Calculated properties

crystal	symmetry	case	theory	result	measured
GaAlN2	R3m	-1% biaxial strain in the (0001) plane	r2SCAN	cell length a 3.106 Å; cell parameter along the c axis 15.43 Å; D_calc 4.819 g/cm3; average nearest-neighbor distance ⟨dNN⟩ 1.894 Å; shortest N nearest-neighbour distance 1.880 Å; longest N–X distance (X = first-shell neighbor) 1.958 Å	-
CaMgSn	P4/nmm	-	r2SCAN	cell length a 4.624 Å; cell parameter along the c axis 7.709 Å; D_calc 3.689 g/cm3; average nearest-neighbor distance ⟨dNN⟩ 3.054 Å; mean Sn–neighbor distance (9 nearest neighbors) 3.168 Å	-
PdSO4	C2/c	-	PBEsol	cell length a 7.286 Å; b-axis length 6.414 Å; cell parameter along the c axis 7.584 Å; D_calc 3.871 g/cm3; average nearest-neighbor distance ⟨dNN⟩ 1.579 Å; conventional-cell β 101.4 °	a = 7.84, b = 5.18, c = 7.91 Å (on the paper's own axes)
RbBrF2	P63/mmc	-2% isotropic strain within the (0001) plane	HSE06	cell length a 4.500 Å; cell parameter along the c axis 12.48 Å; D_calc 3.085 g/cm3; average nearest-neighbor distance ⟨dNN⟩ 2.183 Å; shortest Br nearest-neighbour distance 1.962 Å; longest Br–X distance (X = first-shell neighbor) 1.962 Å	-
TlSe-type In0.5Ga0.5Te	I4/mcm	+1% isotropic strain within the (110) plane	r2SCAN	cell length a 8.554 Å; cell parameter along the c axis 6.853 Å; D_calc 5.825 g/cm3; average nearest-neighbor distance ⟨dNN⟩ 2.849 Å; shortest In nearest-neighbour distance 3.426 Å; longest In–X distance (X = first-shell neighbor) 3.630 Å	-
K2NaTlI4	P2/m	-	r2SCAN	cell length a 8.486 Å; b-axis length 4.898 Å; cell parameter along the c axis 8.554 Å; D_calc 4.023 g/cm3; average nearest-neighbor distance ⟨dNN⟩ 3.413 Å; conventional-cell β 109.3 °	-
AlBAs2	R3m	+2% isotropic strain within the (0001) plane	PBEsol	cell length a 3.751 Å; cell parameter along the c axis 18.48 Å; D_calc 4.152 g/cm3; average nearest-neighbor distance ⟨dNN⟩ 2.195 Å; shortest Al nearest-neighbour distance 2.378 Å; longest Al–X distance (X = first-shell neighbor) 2.466 Å	-
delafossite LaCuO2	R-3m	+2.4% biaxial strain in the (0001) plane	HSE06	cell length a 3.927 Å; cell parameter along the c axis 16.75 Å; D_calc 5.222 g/cm3; average nearest-neighbor distance ⟨dNN⟩ 1.972 Å; shortest La nearest-neighbour distance 2.473 Å; longest La–X distance (X = first-shell neighbor) 2.473 Å	unstrained LaCuO2 (delafossite, R-3m): a = 3.833, c = 17.092 Å